formula	space group	system	expt.	theory	remark	result
Co2PtCu	P-3m1	-	-	DFT (r2SCAN)	the magnetic order is undecided	magnetic moment 1.07 μ_B/atom
CuGaS<sub>2</sub> with Zn impurities at 10^16.5 cm⁻³, obtained under growth conditions of T = 925 °C, anion share 1 and Cu share 1	-	-	-	our DFT code (r²SCAN)	-	acceptor level above the valence band maximum 0.0851 eV; dopant supersaturation -1.19 eV
Ac2OsGa	Pmmn	-	-	r²SCAN+rVV10	-	density ρ 10.48 g cm⁻³; energy above the lowest-energy combination of other phases 64 meV per atom; cohesive energy per atom 5.09 eV atom⁻¹; density of states at the Fermi level 0.75 per eV per atom
Al<sub>4</sub>NiY	Cmcm	-	-	DFT (r2SCAN)	-	cell volume per atom 17.0 A^3/atom
In2Ga2Sn5S16	P-3m1	-	-	HSE06+D3	-	magnetic moment 0.00 μ_B/atom
(100)-oriented PtV<sub>8</sub> surface	I4/mmm	-	-	DFT-PBE	-	surface energy 2.67 J m⁻²
Cu(111), 100 °C, 10000 Pa	-	-	-	our DFT code (PBE)	counted from water less hydrogen	energy of adsorbed oxygen 0.96 eV
Sn<sub>3</sub>NiBa<sub>2</sub>	Pmmn	-	-	DFT-PBE	-	density ρ 6.12 g cm⁻³; energy above the lowest-energy combination of other phases 20 meV per atom; cohesive energy per atom 3.56 eV atom⁻¹; density of states at the Fermi level 0.55 per eV per atom
Au impurity in Cu at 600 °C and −0.8 GPa	-	-	-	PBEsol barriers and modes in the five-frequency model	positive pressure is hydrostatic tension	solute diffusion coefficient as log₁₀ D (D in cm²/s) -13.89
SnGd<sub>2</sub>I<sub>2</sub>	P-3m1	-	-	HSE06+D3	-	highest magnetic moment on any atom 7.10 Bohr magnetons; volume magnetization μ<sub>0M</sub> 0.00 T; energy advantage of parallel spin alignment over the best alternative arrangement -15 meV per magnetic atom
SrS2	C2/c	interstitial H	-	r²SCAN, against HSE06's band edges	-	donor ionization energy ΔE<sub>D</sub> from the conduction band edge 1.26 eV; H<sub>i</sub> acceptor level above the VBM 1.24 eV; distance of the deepest charge transition level from the closer band edge 1.24 eV
L12 Pt<sub>3</sub>Sc	Pm-3m	-	-	r²SCAN+rVV10	-	magnetic moment 0.00 μ_B/atom
Ga<sub>2</sub>ScCa	Pmmn	-	-	DFT-PBE	-	formation energy per atom -0.50 eV atom⁻¹
PrScGe	I4/mmm	-	-	DFT (r2SCAN)	-	formation energy per atom -0.83 eV atom⁻¹
Ba2AgInTe4	I-42m	-	-	hybrid DFT (HSE06)	-	computed E<sub>g</sub>^dir 1.90 eV
BaGd2NiO5	Immm	neutral O vacancy, O-rich	-	r²SCAN+U	-	E<sub>f</sub> 5.01 eV
AlInAs2 on InAs at +0% strain, cation first	-	-	-	DFT-PBEsol	-	abs(ε<sub>barrier</sub>) 3.50 %
LiMg2TcH6	R-3	-	-	DFT (r2SCAN)	-	density ρ 3.26 g cm⁻³; energy above the lowest-energy combination of other phases 6 meV per atom; cohesive energy per atom 2.88 eV atom⁻¹
MoTeO<sub>6</sub>	R-3	-	-	hybrid DFT (HSE06)	-	computed E<sub>g</sub>^dir 3.46 eV
WSe<sub>2</sub> doped to 10^20.6 cm⁻³ with niobium, grown at 1100 °C in 10^−3.5 bar of hydrogen with the anion chemical potential a fraction 0.3 of the way from the anion-poor to the anion-rich limit, and subsequently annealed at 425 °C	-	-	-	VASP (PBEsol with hybrid band edges)	-	log10 of the p-type carrier density in 1/cm³ 20.60; acceptor level above the valence band maximum 0.139 eV; log10 concentration at the solubility limit (at./cm³) 20.86; dopant supersaturation -0.171 eV
KVO<sub>3</sub>·H<sub>2</sub>O	Pnma	-	-	DD-r²SCANH	-	DD-r²SCANH direct–fundamental gap difference E<sub>g</sub>,dir − E<sub>g</sub> 0.10 eV
LuRbSe<sub>2</sub>	R-3m	-	-	DD-r²SCANH with spin-orbit coupling	-	computed band gap E<sub>g</sub> 3.26 eV
U2RhGa8	P4/mmm	-	-	DFT (r2SCAN)	-	highest magnetic moment on any atom 2.22 Bohr magnetons; volume magnetization μ<sub>0M</sub> 0.00 T; magnitude of the spin polarization at the Fermi level 0.0 %; energy advantage of parallel spin alignment over the best alternative arrangement -106 meV per magnetic atom
(01-12)-oriented Rh<sub>3</sub>Pr<sub>2</sub>Ge surface	R-3m	-	-	RPBE	-	RPBE adsorption energy of H -0.85 eV; ΔE<sub>ads</sub>(CH<sub>3</sub>) at the RPBE level 0.62 eV; ΔE(*H) − ΔE(*CH<sub>3</sub>) (GGA-RPBE) -1.47 eV
Ga2In2As3P	-	-	-	golden rule with model ε(q) on k·p from HSE with spin-orbit coupling, exact exchange interpolated by composition	-	log10 of the direct Auger recombination coefficient for electrons -29.28 cm⁶/s
GaRe	P3m1	-	-	DFT (r2SCAN)	-	formation energy per atom 0.07 eV atom⁻¹
LaK<sub>3</sub>F<sub>6</sub>	P2<sub>1</sub>/c	element: F, temperature: 800, vacancies: 0	-	PET-MAD, by classical dynamics	an upper limit, from simulated cells that differ widely	log10 of the F tracer diffusivity D* (or its upper limit) from 800 K MD simulations of the pristine crystal with a universal ML force field -5.83 cm²/s; decimal logarithm of the perfect-crystal fluorine-ion conductivity at 800 K (universal-potential molecular dynamics, estimate or upper limit) -1.14 S/cm
PtTe<sub>5</sub>	P2/m	-	-	r²SCAN+D4	-	formation energy per atom -0.17 eV atom⁻¹
Mo<sub>4</sub>W<sub>2</sub>Rb<sub>3</sub>As<sub>6</sub>	I4/mmm	-	-	DFT (r2SCAN)	-	cell volume per atom 23.2 A^3/atom
CaSn3	Pm-3m	compare: mixture	volume = 26.49 Å³/atom (diffraction), formation enthalpy = -180 kJ/mol (give or take 0.044, at 298 K)	DFT (LDA)	-	volume in the local-density approximation 24.85 A^3/atom; energy of formation ΔE<sub>f</sub> (DFT-LDA) -0.478 eV atom⁻¹
ReMoP	Pnma	-	-	DFT (r2SCAN)	-	formation energy per atom -0.31 eV atom⁻¹
In<sub>4</sub>Rh<sub>4</sub>Sc	R-3m	-	-	DFT (r2SCAN)	-	formation energy per atom -0.66 eV atom⁻¹